Simulation summary

- marcasite FeTe2 in Pnnm: revPBE local spin moment on Fe 0.00 Bohr magnetons
- tetragonal iron(II) telluride in P4/nmm: PBE0 local spin moment on Fe 3.43 Bohr magnetons [expt.: ordered moment = 2 μB (for Fe, approximate value, slight excess Fe, neutron diffraction)]
- triclinic FeGe(OH)6 in P1: vdW-DF2 local spin moment on Fe 3.41 Bohr magnetons
- FeGe2 in I4/mcm: r2SCAN+rVV10 local spin moment on Fe 2.02 Bohr magnetons [expt.: ordered moment = 1.2 μB (for Fe)]